Simulation summary

Compound	Space group	System	Theory	Result	measured
Ba3InSe4Cl	I4/mcm	-	r²SCAN	a 8.606 Å; length of lattice vector c 15.22 Å	a = 8.536, c = 15.015 Å (153 K, diffraction)
NbVCo2Ge2	Pm	-	r²SCAN	a 7.884 Å; b-axis length 3.943 Å; length of lattice vector c 11.82 Å	-
N4NbTa2Zr	No. 187	-	r²SCAN	a 3.002 Å; length of lattice vector c 11.19 Å	-
GeSi15	Amm2	-	r²SCAN	a 3.857 Å; b-axis length 7.711 Å; length of lattice vector c 21.80 Å	-
AlGePt4Sc2	No. 38	-	r²SCAN	a 7.172 Å; b-axis length 3.528 Å; length of lattice vector c 10.44 Å; crystallographic density Dx 12.20 g cm⁻³; average nearest-neighbor distance 2.615 Å; shortest interatomic distance d_min 2.523 Å	-
Ga2BAs2Sb	Cm	Zn substituting for B, 1 in 5	r²SCAN	a 6.861 Å; b-axis length 11.76 Å; length of lattice vector c 3.936 Å; mean dopant–neighbour distance over the 4 closest atoms 2.469 Å; change in average atomic volume 2.832 %	-
Co3Cu2Y	No. 191	Fe-on-Co substitution, sublattice concentration 1/18	r²SCAN	a 4.859 Å; length of lattice vector c 4.129 Å; mean dopant–neighbour distance over the 8 closest atoms 2.462 Å; change in average atomic volume 0.142 %	-
GaNi2Zr	-	(110) film, thickness t ≈ 8 Å	GGA-PBEsol	a 4.266 Å; b-axis length 6.033 Å; average nearest-neighbor distance 2.512 Å; thickness t measured between outermost atomic centres 6.778 Å	-
Cd3In	No. 123	Zn-on-In substitution, 25% Zn-doped, under +0.8% (001) epitaxial strain	GGA-PBEsol	a 4.482 Å; length of lattice vector c 4.338 Å; mean dopant–neighbour distance over the 12 closest atoms 3.075 Å; change in average atomic volume -1.539 %	-
SnGe12Si3	Pm	In substituting for Ge (site 12 of 12), 1 in 24	GGA-PBEsol	a 7.008 Å; b-axis length 3.996 Å; length of lattice vector c 13.52 Å; mean dopant–neighbour distance over the 4 closest atoms 2.615 Å; change in average atomic volume 1.294 %	-
Al2BaS2Se2	No. 66	As-on-Se substitution, 6.25% As-doped	HSE	a 6.093 Å; b-axis length 11.29 Å; length of lattice vector c 11.26 Å; mean dopant–neighbour distance over the 2 closest atoms 2.460 Å; change in average atomic volume 0.117 %	-
AuGa4Pd3Sr2	No. 115	-	r²SCAN	a 4.511 Å; length of lattice vector c 9.986 Å	-